Benchmark for AlC4N2H4Br3 (C2/c)

Volume. In the lab it is 15.39 Å³/atom (123 K, diffraction). Calculations give 15.03 Å³/atom with r2SCAN+rVV10 and 15.35 Å³/atom with r2SCAN+D4.